[PBE+D3] SnSb (tin antimonide) (space group Pmna, No. 53), (100) surface plane, 12.0 Å thin film (remark: doubtful): DOS within ~0.2 eV of EF = 0.427 states/eV per atom
[DFT (PBEsol)] SrCa3As2H2 (space group Fmmm): calculated VBM–CBM gap = 0.00 eV
[PET-OMAD-S (machine-learned potential)] In3Al2P5 (space group I-4m2), (100) surface, 8.1 Å film: E_surf = 0.79 J/m^2
[DFT (PBE)] AlGa₂As₂Sb (space group P3m1, No. 156): enthalpy of formation = -0.30 eV per atom
[DFT-LDA] Li2RuSb2 (space group Cmcm) (remark: without LO-TO splitting): highest phonon wavenumber at q = 0 (without LO–TO splitting) = 337 cm-1
[r2SCAN+rVV10] Ag (elemental silver) (space group Fm3̄m, No. 225), Pt at a substitutional site, site fraction 1/27 (remark: doubtful): DOS within ~0.4 eV of EF = 0.235 states/eV per atom
[HSE06@PBE] (100)-oriented ordered Hf₀.₅Zr₀.₅O₂ surface (space group Pmmn, No. 59), 3.6 Å thin film: calculated min. direct gap = 5.564 eV
[WC] NaCrN2 (space group I-42d), neutral Na-on-Cr antisite, 32-atom cell: DOS within ~0.4 eV of EF = 0.243 states/eV per atom, electron spin polarization in an energy window around EF = 11.31 %, net spin magnetic moment per cell = 1.25 Bohr magnetons, largest atomic spin magnetic moment = 0.632 Bohr magnetons
[r2SCAN meta-GGA] HfIr3 (space group Pm-3m), (111) surface, 9.1 Å film: DOS within ~0.2 eV of EF = 0.995 states/eV per atom
[DFT (PBEsol)] (001)-oriented cubic scandium dodecaboride surface, 7.4 Å thin film: DOS within ~0.2 eV of EF = 0.238 states/eV per atom
[PET-MAD-S 1.6+D3(BJ) (machine-learned potential)] (010)-oriented cotunnite strontium fluoride surface, 7.5 Å thin film: E_surf = 0.81 J/m^2 [observed: SrF2 (fluorite, Fm-3m): surface energy 0.26 J/m² (controlled cleavage)]
[DFT (PBEsol)] high-temperature tetragonal niobium oxide phosphate: mean atomic volume = 12.0 Å³ per atom [observed: NbPO5 (P4/n): volume 11.97 Å³/atom (diffraction)]
[DFT (PBE)] (001)-oriented ordered Hf₀.₅Ti₀.₅O₂ surface (space group P2₁/c, No. 14), 10.4 Å thin film: E_surf = 1.06 J/m^2
[PBE+D3(BJ)] TlGaGe2Te2 (space group R3m): a = 4.164 Å, lattice parameter c = 35.39 Å, crystallographic density Dx = 6.324 g/cm^3, average nearest-neighbor distance = 2.614 Å, average interlayer spacing = 11.80 Å
[DFT (PBEsol)] FeCo2 (space group P-3m1): DOS within ~0.2 eV of EF = 0.989 states/eV per atom, average electron speed at the Fermi level = 3.109 10⁵ m/s, electron spin polarization in an energy window around EF = -66.93 %, largest atomic spin magnetic moment = 2.537 Bohr magnetons
[DFT (PBEsol)] Ta₃ZrC₄ (space group Pm3̄m, No. 221), Si-for-C substitution (next to 4 Ta and 2 Zr), site fraction 1/16: DOS within ~0.4 eV of EF = 0.319 states/eV per atom
[r2SCAN meta-GGA] GeSe2O6 (space group P21/c), (010) surface, 7.0 Å film: electron affinity χ = 3.99 eV
[PBE+D3] HgGeBrCl₅, 2D sheet (remark: doubtful): ionization potential = 7.13 eV
[RPBE] (112̄0)-oriented BeGeAs₂ surface (space group R3m, No. 160), 7.6 Å thin film: E_surf = 0.65 J/m^2
[r2SCAN+D3(BJ)] Cd₆SSe₅ (space group Cm, No. 8), neutral Cd-site vacancy (site 2 of 6), relative to the pure elements, supercell of 24 atoms (remark: doubtful: it includes the strain energy of another functional's geometry): E_form = 4.13 eV
[DFT (PBEsol)] cubic NbSrO₃: a = 4.015 Å, crystallographic density Dx = 5.863 g/cm^3, average nearest-neighbor distance = 2.174 Å, mean separation ⟨d⟩ between niobium and its 6 closest neighbors = 2.007 Å [observed: a = 4.023 Å (cubic perovskite)]
[r2SCAN meta-GGA] MnMoO4 (space group P2/c), (001) surface, 4.7 Å film (remark: not the ground state): largest atomic spin magnetic moment = 3.115 Bohr magnetons
[r2SCAN0] ordered W₀.₇₅Mo₀.₂₅Se₁.₇₅Te₀.₂₅ (space group Cm, No. 8), neutral Se-site vacancy (site 3 of 7), 24-atom supercell: calculated maximum bandgap in the neighbourhood of the Fermi energy = 1.694 eV, calculated energy of the lowest unoccupied state relative to the highest occupied state = 1.694 eV
[AM05] BaSr2Zr3O9 (space group P-3m1) (remark: doubtful: it includes the strain energy of another functional's geometry): mixing energy relative to BaZrO₃ and SrZrO₃ in the Pm3̄m structure = 0.929 meV per atom
[HSE06@PBE] 4H-tin(IV) sulfide, 2D sheet, 5L: calculated VBM–CBM gap = 2.00 eV [observed: bulk SnS2 (4-layer polytype, P63mc): band gap 2.22 eV (optical absorption)]
[PET-MAD-S 1.6 (machine-learned potential)] PtSeTe (space group P3m1), neutral Te vacancy, 27-atom cell, from the pure elements (remark: doubtful: it includes the strain energy of another functional's geometry): E_form = 2.09 eV
[r2SCAN meta-GGA] (110)-oriented Hf₅Sr surface (space group P2/m, No. 10), 8.3 Å thin film: DOS within ~0.2 eV of EF = 1.239 states/eV per atom
[HSE06+D3(BJ)] orthorhombic magnesium silicon nitride: calculated maximum bandgap in the neighbourhood of the Fermi energy = 5.353 eV, calculated energy of the lowest unoccupied state relative to the highest occupied state = 5.353 eV [observed: band gap 5.6 eV (X-ray emission and absorption)]
[DFT (PBEsol)] W2NiCuAl4 (space group P4/mmm): a = 3.804 Å, lattice parameter c = 7.675 Å
[DFT (PBEsol)] Rb₄ClF₃ (space group Pm3̄m, No. 221): crystallographic density Dx = 3.423 g/cm^3, average nearest-neighbor distance = 2.975 Å, a = 5.950 Å, mean separation ⟨d⟩ between fluorine and its 6 closest neighbors = 2.975 Å, mean separation ⟨d⟩ between chlorine and its 6 closest neighbors = 2.975 Å
[DFT (PBEsol)] MgZnO2 (space group R-3m): a = 3.007 Å, lattice parameter c = 14.62 Å
[PET-OMat-S (machine-learned potential)] GaP (gallium(III) phosphide) (space group R3̄m, No. 166), (0001) surface plane, 6.3 Å thin film: E_surf = 0.73 J/m^2 [observed: GaP (F-43m): surface energy 2 J/m² (single crystal, (111) face, indentation bend fracture)]